Benchmark for TaC10N2H10Cl4 (C2/m)

Volume
- calculated, r2SCAN+rVV10: 12.02 Å³/atom
- experiment: 12.64 Å³/atom (295 K, diffraction)